Computed values

At the revPBE level, monoclinic GeSi<sub>3</sub>O<sub>8</sub> [C2] (+1.6% biaxial strain in the (001) plane) shows a calculated band-gap energy of 5.0 eV.

According to LDA, orthorhombic LiCrTiO<sub>4</sub> [Imma] (+2.4% biaxial strain in the (010) plane, other dimensions held) has a calculated band-gap energy of 0.9 eV.

According to HSE06@PBE, NaLiAl2O4 [Pc] (+2% biaxial strain in the (100) plane) has a calculated band-gap energy of 5.5 eV.

At the GW (G₀W₀@PBE) level, K2BrI [P4/mmm] shows a calculated band-gap energy of 5.0 eV.

At the LDA level, orthorhombic HfSn<sub>3</sub>O<sub>8</sub> [Pmmm] shows a calculated band-gap energy of 1.2 eV.

At the HSE06@PBE level, monoclinic YGaAl<sub>2</sub>N<sub>4</sub> [C2/m] (+0.5% uniaxial strain along [100]) shows a calculated band-gap energy of 3.1 eV.

According to HSE06, InAl3P2As2 [Pm] (+1.6% biaxial strain in the (001) plane) has a calculated band-gap energy of 1.8 eV.

According to PBEsol, tetragonal Ni<sub>6</sub>GaAl [P4/mmm] (+1.5% biaxial strain in the (001) plane) has a calculated band-gap energy of 0.0 eV.

According to HSE06@PBE, orthorhombic CsYOS [Pmm2] has a calculated band-gap energy of 2.4 eV.

At the HSE06 level, trigonal InBAl<sub>2</sub>N<sub>4</sub> [P3m1] shows a calculated band-gap energy of 2.3 eV.

At the HSEsol level, rhombohedral Ag<sub>3</sub>CuCl<sub>4</sub> [R-3m] shows a calculated band-gap energy of 1.6 eV.

At the PBE level, trigonal Mo<sub>2</sub>Ru<sub>3</sub> [P-3m1] (at 5 GPa) shows a calculated band-gap energy of 0.0 eV.

Experimentally, PbHfO3 (perovskite, Pbam) has a band gap of 3.4 eV (optical measurement). At the rSCAN level, tetragonal PbHfO<sub>3</sub> [P4mm] shows a calculated band-gap energy of 2.6 eV.

At the PBEsol level, orthorhombic Ti<sub>2</sub>NbTaSi<sub>4</sub> [Pmmm] shows a calculated band-gap energy of 0.0 eV.

Measurements on unstrained GaAs0.25Sb0.75 (alloy, F-43m) find a band gap of 0.68 eV (polycrystal, 300 K, optical). At the PBEsol level, orthorhombic Ga<sub>4</sub>AsSb<sub>3</sub> [Amm2] (on the lattice of In4AsSb3) shows a calculated band-gap energy of 0.0 eV.

According to WC, orthorhombic AlB<sub>2</sub>N<sub>3</sub> [Imm2] (+2.25% shear strain between [010] and [001]) has a calculated band-gap energy of 2.9 eV.

At the HSE03 level, tetragonal Hg<sub>4</sub>SeTe<sub>3</sub> [P-4m2] shows a calculated band-gap energy of 0.0 eV.

Measurements on Fe2O3 (R-3c) find a band gap of 2.1 eV (300 K). According to TPSS, α-Fe<sub>2</sub>O<sub>3</sub> (remark: doubtful: the run may have ended in a false, metastable or unconverged electronic or spin state) has a calculated band-gap energy of 0.8 eV.

At the GW (G₀W₀@PBE) level, rhombohedral ScGaO<sub>3</sub> [R3c] (-2% uniaxial strain along [0001]) shows a calculated band-gap energy of 5.7 eV.

At the LDA level, trigonal GaAlSb<sub>2</sub> [P3m1] shows a calculated band-gap energy of 0.3 eV.

In the lab, ZnS (F-43m) shows a band gap of 3.6 eV (β, 0 K). According to PBE+U, zinc-blende ZnS [F-43m] has a calculated band-gap energy of 2.3 eV.

In experiments on unstrained CoGe (P213), the band gap is 0 eV (metallic, no gap). At the PBEsol level, B20 CoGe [P213] (+1.8% shear strain between [001] and [110]) shows a calculated band-gap energy of 0.0 eV.

At the PBEsol level, tetragonal NiRu<sub>2</sub>Zn [P4/mmm] shows a calculated band-gap energy of 0.0 eV.

According to PBE, Mn2NiZn [P4/mmm] (+2% uniaxial strain along [100], other dimensions held) has a calculated band-gap energy of 0.0 eV.